Calculations on Hf$_3$Ge in Pm$\bar{3}$n, cubic with LDA yield a density of states within about 0.2 eV of the Fermi level of 1.200 states/eV per atom.
With GGA-PBEsol, we obtain for Ti$_4$H$_5$ in P$\bar{4}$2m, tetragonal (-3% biaxial strain in the (001) plane) a density of states within about 0.2 eV of the Fermi level of 0.536 states/eV per atom, an energy relative to the unstrained cell of 7.455 meV/atom and a mean in-plane stress, positive in tension of -5.013 GPa.
Calculations on BaCaVO4 in I4mm with LDA yield a density of states within about 0.2 eV of the Fermi level of 0.358 states/eV per atom, a spin polarisation near the Fermi level of 80.36 % and a largest spin moment on one atom of 0.549 μB.
With GGA-PBE, we obtain for Ni2InBi in Pmn21 (+2.4% uniaxial strain along [010]) a density of states within about 0.2 eV of the Fermi level of 0.691 states/eV per atom, an energy relative to the unstrained cell of 1.449 meV/atom and a uniaxial stress, positive in tension of 0.916 GPa.
Calculations on InGa$_2$SbBi$_2$ in P3m1, trigonal (+1.5% biaxial strain in the (0001) plane) with AM05 yield a density of states within about 0.2 eV of the Fermi level of 0.077 states/eV per atom.
Calculations on Cu$_2$TlSe$_2$ in I4/mmm, tetragonal (+1.2% biaxial strain in the (100) plane) with GGA-PBEsol yield a density of states within about 0.2 eV of the Fermi level of 0.444 states/eV per atom, an energy relative to the unstrained cell of 1.144 meV/atom and a mean in-plane stress, positive in tension of 0.898 GPa.
Calculations on EuZnS$_2$ in R$\bar{3}$m, rhombohedral with LDA (VWN) (remark: doubtful) yield a density of states within about 0.2 eV of the Fermi level of 0.351 states/eV per atom and a spin polarisation near the Fermi level of 91.30 %.
With GGA-PBEsol, we obtain for AuSn$_2$Sb$_2$ in Aea2, orthorhombic (-1% biaxial strain in the (001) plane) (remark: doubtful) a density of states within about 0.2 eV of the Fermi level of 0.488 states/eV per atom and an energy relative to the unstrained cell of 1.068 meV/atom.
With GGA-PBEsol, we obtain for CoPt$_2$Ni in Cm, monoclinic (-0.5% uniaxial strain along [100]) a density of states within about 0.2 eV of the Fermi level of 1.167 states/eV per atom, a mean Fermi velocity of 2.857 10⁵ m/s, a spin polarisation near the Fermi level of -55.13 %, a largest spin moment on one atom of 1.877 μB, an energy relative to the unstrained cell of 0.328 meV/atom and a uniaxial stress, positive in tension of -1.486 GPa.
With r²SCAN, we obtain for PtFe in Pm$\bar{3}$m, cubic (remark: not the ground state) a density of states within about 0.2 eV of the Fermi level of 1.088 states/eV per atom, a mean Fermi velocity of 3.846 10⁵ m/s, a spin polarisation near the Fermi level of -73.00 % and a largest spin moment on one atom of 3.202 μB. In experiments on PtFe (P4/mmm), the ordered moment is 2.8 μB (for Fe).
With GGA-PBE, we obtain for BaPd2SbBi in Pmm2 a density of states within about 0.2 eV of the Fermi level of 0.558 states/eV per atom.
With WC+SOC, we obtain for B1 lanthanum monoantimonide (+1% biaxial strain in the (001) plane) (remark: doubtful) a density of states within about 0.2 eV of the Fermi level of 0.149 states/eV per atom.
With GGA-PBEsol, we obtain for Mn$_2$InB$_2$ in Cmmm, orthorhombic (on the lattice of Mn2AlB2) a density of states within about 0.2 eV of the Fermi level of 0.711 states/eV per atom.
With PW91, we obtain for In$_2$AlP$_2$As in P$\bar{3}$m1, trigonal a density of states within about 0.2 eV of the Fermi level of 0.423 states/eV per atom.
With LDA (VWN), we obtain for TiVSi$_4$ in Amm2, orthorhombic a density of states within about 0.2 eV of the Fermi level of 0.513 states/eV per atom.
Calculations on Ti in Im-3m (at 6 GPa) with LDA yield a density of states within about 0.2 eV of the Fermi level of 2.110 states/eV per atom and a mean Fermi velocity of 3.186 10⁵ m/s.
With LAK, we obtain for elemental selenium in Pbam, orthorhombic a density of states within about 0.2 eV of the Fermi level of 0.444 states/eV per atom.
Calculations on TaNbO4 in Cmmm (at 5 GPa) with GGA-PBE yield a density of states within about 0.2 eV of the Fermi level of 0.493 states/eV per atom.
Calculations on LiCu$_2$P$_2$ in I4/mmm, tetragonal (-1.2% uniaxial strain along [001]) with GGA-PBE yield a density of states within about 0.2 eV of the Fermi level of 0.202 states/eV per atom and an energy relative to the unstrained cell of 1.221 meV/atom.
Calculations on hexagonal vanadium diboride (-1% biaxial strain in the (0001) plane) with BLYP yield a density of states within about 0.2 eV of the Fermi level of 0.466 states/eV per atom, a mean Fermi velocity of 4.448 10⁵ m/s, an energy relative to the unstrained cell of 3.426 meV/atom and a mean in-plane stress, positive in tension of -6.855 GPa.
Calculations on HfGeN2 in P4/mmm with r²SCAN yield a density of states within about 0.2 eV of the Fermi level of 0.324 states/eV per atom and a mean Fermi velocity of 7.302 10⁵ m/s.
Calculations on ordered HgSe$_{0.25}$S$_{0.25}$Te$_{0.5}$ in P4/mmm, tetragonal with GGA-PBEsol yield a density of states within about 0.2 eV of the Fermi level of 0.537 states/eV per atom.
Calculations on AuAlTe2 in P3m1 with GGA-PBEsol yield a density of states within about 0.2 eV of the Fermi level of 0.272 states/eV per atom and a mean Fermi velocity of 3.324 10⁵ m/s.
With GGA-PBEsol, we obtain for ordered NiSi$_{0.25}$Ge$_{0.75}$ in Cm, monoclinic (-0.8% uniaxial strain along [100]) a density of states within about 0.2 eV of the Fermi level of 0.370 states/eV per atom, an energy relative to the unstrained cell of 0.442 meV/atom and a uniaxial stress, positive in tension of -1.358 GPa.